Simulation summary

According to HISS, the zirconium titanium niobium nitride ZrTiNbN₃ in P312 has a volume of 11 Å³ per atom.

According to HISS, In3AlAs2Sb2 in P3m1 has a volume of 30 Å³ per atom.

At the r²SCAN+SOC level, intermetallic IrRhZnGa in F4̄3m (ε_biax = -3% in the (110) plane) shows a volume of 13 Å³ per atom.

According to SCAN+rVV10, CaLa2SnN in P4/mmm has a volume of 25 Å³ per atom.

At the DFT (r2SCAN) level, ordered Sn₀.₁Ge₀.₉ in I4̄m2 shows a volume of 24 Å³ per atom.

According to vdW-DF3-opt1, Cu2AlBSe4 in I-4 (+1.5% uniaxial strain along [001]) has a volume of 19 Å³ per atom.

Experimentally, ScGa3 (Pm-3m) has a volume of 17.17 Å³/atom (diffraction). According to DFT (r2SCAN), ScGa3 in Fm-3m has a volume of 18 Å³ per atom.

According to DFT (r2SCAN), Rb₂MnCl₄Br₂ in I4/mmm has a volume of 29 Å³ per atom.

According to HISS, CsYIn₂BrCl₅ in P1 has a volume of 38 Å³ per atom.

According to BLYP, intermetallic V₃Ni₂ in I4/mmm (uniaxial [001] strain of +2%) has a volume of 13 Å³ per atom.

According to DFT (r2SCAN), intermetallic Ti₂Ru₃IrAl₂ in I4̄m2 has a volume of 14 Å³ per atom.

At the MACE-MPA-0 (machine-learned potential) level, SrSb2SnO6 in R3 shows a volume of 18 Å³ per atom.

In the lab, ZnTe (F-43m) shows a volume of 28.08 Å³/atom (diffraction). At the PET-OMAD-S (machine-learned potential) level, the zinc telluride ZnTe in P6₃mc shows a volume of 28 Å³ per atom.

At the MACE-MPA-0 (machine-learned potential) level, ordered Ga₀.₅Al₀.₅P in P4̄m2 shows a volume of 21 Å³ per atom.

Measurements on unstrained AlPS4 (P222) find a volume of 23.99 Å³/atom (diffraction). According to DFT (PBEsol), AlPS₄ in I4̄ (ε_biax = +1% in the (001) plane) has a volume of 22 Å³ per atom.

At the DFT (PBEsol) level, Mg₃ZnS₂Te₂ in Pmm2 shows a volume of 26 Å³ per atom.